Calculated properties

- NdOBr (neodymium oxybromide) (Cmme, orthorhombic), uniaxially strained by +1.5% along [100]: DFT (r2SCAN) maximum local spin moment 2.683 μ_B
- PdSi4TaTi2 (Pmmm, orthorhombic), at 20 GPa: PET-OMAD-S (machine-learned potential) mean atomic volume 13.0 Å³/atom
- Co6MgP4 (P-6m2, hexagonal), uniaxially strained by +2% along [0001]: PET-OMAD-S (machine-learned potential) mean atomic volume 11.1 Å³/atom; vs lab value: unstrained Co6MgP4 (P-6m2): volume 11.62 Å³/atom (diffraction)
- Nb5C2N3 (Immm): DFT (LDA) density of states within about 0.2 eV of the Fermi energy 0.414 states/eV per atom
- AlIn3O8Zn2 (R-3m, rhombohedral): SevenNet-0 (machine-learned potential) (remark: without LO-TO splitting) highest Γ-point phonon frequency 594 cm⁻¹
- LaLuO3 (Pnma): HSE06@PBE calculated E_g (direct) 7.529 eV; vs lab value: optical gap 5.6 eV (perovskite)
- NbW2ZrSe8 (P3m1): PBE+D3(BJ) density ρ 7.710 g/cm3, average nearest-neighbor distance 2.588 Å, cell length a 3.404 Å, c-axis lattice parameter 25.41 Å, average of the 6 shortest interatomic distances from the Zr site 2.644 Å
- ordered In0.5Al0.5N (P3m1, trigonal), uniaxially strained by +0.75% along [0001]: CHGNet 0.3.0+D3(BJ) (machine-learned potential) strain energy per atom 0.416 meV atom⁻¹, uniaxial normal stress (compression negative) 1.290 GPa
- Ge2SSb2Te4 (R3m, rhombohedral): rev-vdW-DF2 calculated E_g 0.33 eV
- MnPdPt2 (P4mm, tetragonal): DFT-PBE density ρ 15.06 g/cm3, average nearest-neighbor distance 2.718 Å, cell length a 2.844 Å, c-axis lattice parameter 15.04 Å, first-shell ⟨d⟩ at the Pt site 2.832 Å
- Ni2Pd (P63/mmc, hexagonal): DFT-PBE mean atomic volume 12.8 Å³/atom
- GaInMgO4 (R3m, rhombohedral): DFT (LDA) mean atomic volume 11.4 Å³/atom
- GeN8Si3Sn2 (Pm, monoclinic), uniaxially strained by +1.2% along [001]: DFT (LDA) calculated E_g (direct) 1.908 eV
- ZrWS4 (P-6m2): PBE+D3(BJ) density ρ 5.769 g/cm3, average nearest-neighbor distance 2.485 Å, cell length a 3.332 Å, c-axis lattice parameter 12.07 Å, average of the 6 shortest interatomic distances from the W site 2.447 Å
- InN7Sc6 (Immm, orthorhombic): DFT-PBE electron band mass 0.27 mₑ
- CsLaSe6Ti2 (P-6m2, hexagonal): AM05 (remark: doubtful: it includes the strain energy of another functional's geometry) ΔE_f -1.23 eV per atom
- GeSi3TaW (P4mm, tetragonal), [100], [001] shear strain component = +2.25%: DFT-PBE DOS at E_F 0.222 states/eV per atom
- BiInNi3 (P-6m2, hexagonal): MACE-MPA-0 (machine-learned potential) stiffness matrix element C44 36.33 GPa, polycrystalline Poisson's ratio ν (Hill average) 0.327, polycrystalline P-wave velocity 3.915 km s⁻¹, transverse acoustic velocity v_T in polycrystalline form 1.985 km s⁻¹, θ_D from elastic constants 258.4 K
- LiAu2 (Cmmm): TPSS density of states within about 0.4 eV of the Fermi energy 0.252 states/eV per atom
- β-silicon nitride (P63/m, hexagonal), -1.5% isotropic strain within the (10-10) plane: HSE06@PBE calculated E_g 5.99 eV; vs lab value: unstrained Si3N4 (cubic spinel, Fd-3m): band gap 4.8 eV (powder, soft X-ray absorption and emission spectroscopy)
- Au2CoCu (C2/m, monoclinic): revPBE (remark: doubtful: it includes the strain energy of another functional's geometry) ΔE_f 0.26 eV per atom
- ordered Zr0.125Ti0.875Si (Pmmm, orthorhombic): DFT-PBEsol density of states within about 0.4 eV of the Fermi energy 0.593 states/eV per atom
- NbO5Ta (Pmn21, orthorhombic): TPSS (remark: doubtful: it includes the strain energy of another functional's geometry) ΔE_f -2.65 eV per atom
- BaNi8Sn2Zr (Cmmm, orthorhombic), uniaxially strained by -2.25% along [100]: RPBE calculated E_g 0.00 eV